MnI2 (manganese(II) iodide) in P-3m1, #164 by HSE06 => magnetic moment per atom 0.0 μB/atom
cesium lithium bromide CsLiBr2 in P4/nmm, #129 by HSE06 => magnetic moment per atom 0.0 μB/atom
rubidium copper manganese fluoride RbCuMnF6 in P-1, #2 by r2SCAN (remark: the magnetic order is undecided) => magnetic moment per atom 0.0 μB/atom
barium strontium oxide BaSrO2 in P63/mmc, #194 by r2SCAN => magnetic moment per atom 0.0 μB/atom
ilmenite AgSbO3 in R-3 by r2SCANh => magnetic moment per atom 0.0 μB/atom
CsClO3 (cesium chlorate) in R3m, #160 by r2SCAN+rVV10 => magnetic moment per atom 0.0 μB/atom
BaCa(CO3)2 (barium calcium carbonate) in P-1, #2 by r2SCAN => magnetic moment per atom 0.0 μB/atom
rubidium osmium oxide RbOsO3 in P63/mmc, #194 by r2SCAN => magnetic moment per atom 0.0 μB/atom
AsHBr2 in P21, #4 by rVV10 => magnetic moment per atom 0.0 μB/atom
AlCoSb2Se6 in Pmc21, #26 by r2SCAN+rVV10 => magnetic moment per atom 0.0 μB/atom
Ti-Pb-Bi compound Ti4PbBi in I4mm, #107 by r2SCAN => magnetic moment per atom 0.2 μB/atom
LiBePO4 (lithium beryllium phosphate) in R3, #146 by r2SCAN0 => magnetic moment per atom 0.0 μB/atom
Ni3Ti3BP2 in P-62m, #189 by r2SCAN => magnetic moment per atom 0.0 μB/atom
Fe-Co-Al compound Fe3Co4Al in Im-3m, #229 by r2SCAN => magnetic moment per atom 1.9 μB/atom
Ru-In compound RuIn3 in P42/mnm, #136 by r2SCAN => magnetic moment per atom 0.0 μB/atom
Co-Be-Al compound Co3BeAl2 in P-3m1, #164 by r2SCAN => magnetic moment per atom 0.0 μB/atom
La3Cr2N6 in I4/mmm by PBE => magnetic moment per atom 0.0 μB/atom
quaternary Heusler SnRhCoMn in F-43m, #216 by r2SCAN => magnetic moment per atom 1.3 μB/atom; vs experimental value: saturation moment per atom = 1.208 μB (5 K, SQUID magnetometry)
sodium vanadium telluride NaVTe2 in P-3m1, #164 by PBE => magnetic moment per atom 0.5 μB/atom
Mg-In-Ga-Sn compound Mg2In4GaSn in P4/mmm, #123 by PBE => magnetic moment per atom 0.0 μB/atom
Nb2Au in I4/mmm by r2SCAN => magnetic moment per atom 0.0 μB/atom
lanthanum bismuth copper sulfide LaBiCu2S4 in P-1, #2 by PBE => magnetic moment per atom 0.0 μB/atom
P3BrCl14 in I4/m by r2SCAN+rVV10 => magnetic moment per atom 0.0 μB/atom
Cs2TcI5 in P4/mmm by r2SCAN+rVV10 => magnetic moment per atom 0.0 μB/atom
alpha-BaZrP2O8 in C2/m, #12 by r2SCAN => magnetic moment per atom 0.0 μB/atom
Ti2ON in P4/mmm by PBE => magnetic moment per atom 0.0 μB/atom
rubidium ruthenium phosphide RbRuP in P4/nmm, #129 by rev-vdW-DF2 => magnetic moment per atom 0.0 μB/atom
Sr-Ca-Pb compound SrCaPb in Pnma, #62 by PBE => magnetic moment per atom 0.0 μB/atom
Mn-Pt-Ga compound Mn4PtGa3 in P4/mmm, #123 by r2SCAN => magnetic moment per atom 0.0 μB/atom
cesium mercury chloride Cs2HgCl2 in P4/nmm, #129 by r2SCAN+rVV10 => magnetic moment per atom 0.0 μB/atom
radium strontium titanium oxide RaSrTi2O6 in Cmc21, #36 by r2SCAN => magnetic moment per atom 0.0 μB/atom
Cs2SbBrCl5 in I41/amd, #141 by HSEsol => magnetic moment per atom 0.0 μB/atom